First-principles data

ScSe8Zr4 (R-3m) was studied in DFT-r2SCAN, where its calculated bandgap equals 0.0 eV.
CTaTi3 (C2/m) was studied in DFT-r2SCAN, where its calculated bandgap equals 0.0 eV.
Within DFT-HSE06, Bi2S3 (P2_1/c) is found to have a calculated bandgap of 1.2 eV. Experiment gives Bi2S3 (orthorhombic, Pnma) a band gap of 1.3 eV.
LiGdCuTe4 (Pmm2) was studied in DFT-HSE06, where its calculated bandgap equals 0.0 eV.
LaBiF6 (Amm2) (start: r²SCAN) was studied in GW (G0W0@r2SCAN), where its calculated bandgap equals 8.0 eV.
Within DD-RSH-CAM with spin-orbit coupling, AsKO6Te (P312) is found to have a calculated bandgap of 7.3 eV.
wurtzite MgO (P6_3mc) was studied in DFT-HSE06, where its calculated bandgap equals 5.2 eV. Experiment gives MgO (magnesia, Fm-3m) a band gap of 7.8 eV.
H3LuRu (Cmcm) was studied in DFT-HSE06, where its calculated bandgap equals 0.9 eV.
Cs2SnF6 (P-3m1) was studied in DFT-HSE06, where its calculated bandgap equals 8.0 eV.
Within DFT-HSE06, N3VZn2 (Cmc2_1) is found to have a calculated bandgap of 2.4 eV. Experimentally, N3VZn2 (alloy, P63mc) has a band gap of 2.15 eV (film, optical transmittance edge).
Within r2SCAN+U, Cu8Fe2O21P4 (C2) is found to have a calculated bandgap of 1.4 eV.
Within HSE06+D3, t-LaO4V is found to have a calculated bandgap of 4.7 eV. When LaO4V (monoclinic monazite, P21/c) is measured, the band gap is 3.5 eV (powder).
Ba5O6Y (C2/m) was studied in r2SCAN+rVV10, where its calculated bandgap equals 0.0 eV.
Cd2Sn2SbP3 (C2) was studied in DFT-HSE06, where its calculated bandgap equals 0.8 eV.
Within r2SCANh, AgBO4Zn2 (Pc) is found to have a calculated bandgap of 2.1 eV.
Within DFT-HSE06, ordered CaHg0.5Zn0.5S2 (I-42m) is found to have a calculated bandgap of 2.5 eV.
Cl2OPd2 (I4_1/amd) was studied in DFT-HSE06, where its calculated bandgap equals 2.5 eV.
NbO4Sc (Cmmm) was studied in DFT-HSE06, where its calculated bandgap equals 3.6 eV. Measurements on NbO4Sc (monoclinic wolframite-type, P2/c) find a band gap of 4.8 eV (powder, UV-vis diffuse reflectance).
Within DFT-HSE06, BaCl4Zn (Pbcn) is found to have a calculated bandgap of 6.2 eV.
Within DFT-HSE06, KP2S6Sb (P2_1) is found to have a calculated bandgap of 3.1 eV. In the lab, it shows a band gap of 2.9 eV (powder, 295 K, UV-vis diffuse reflectance).
Li2Mg2O13Si5 (P-1) was studied in DD-r2SCANH, where its calculated bandgap equals 8.9 eV.
Within DFT-HSE06, Ba3Na4P4 (Immm) is found to have a calculated bandgap of 0.9 eV.
BaLaMgO6Ru (R3) was studied in DFT-HSE06, where its calculated bandgap equals 2.5 eV.
Within DFT-r2SCAN, Sr6In2N (P-1) is found to have a calculated bandgap of 0.0 eV.
Within DFT-r2SCAN, AlCa2Pd2 (C2/c) is found to have a calculated bandgap of 0.0 eV.
ordered Ga0.75Al0.25N (Pm) was studied in G0W0 with spin-orbit coupling, where its calculated bandgap equals 4.1 eV. As measured, Ga0.75Al0.25N (alloy, P63mc) has a band gap of 3.95 eV (film, 106 nm, 300 K, spectroscopic ellipsometry).
Within DFT-HSE06, Rb3CuTe2 (R-3c) is found to have a calculated bandgap of 2.8 eV.
Within DFT-HSE06, Ba3LiO21Ta3Ti5 (Cmc2_1) is found to have a calculated bandgap of 3.9 eV.
Within DFT-HSE06, BCaO18Sc9Zr (P6_3/m) is found to have a calculated bandgap of 5.5 eV.
Within DD-r2SCANH with spin-orbit coupling, MgSe2O5 (Pbcn) is found to have a calculated bandgap of 5.6 eV.
CdSiP2 (I-42d) was studied in DFT-HSE06, where its calculated bandgap equals 2.0 eV. Experiment gives CdSiP2 (I-42d) a band gap of 2.2 eV (chalcopyrite, 298 K).
BaGa12O19 (P63mc) was studied in DFT-HSE06, where its calculated bandgap equals 4.1 eV.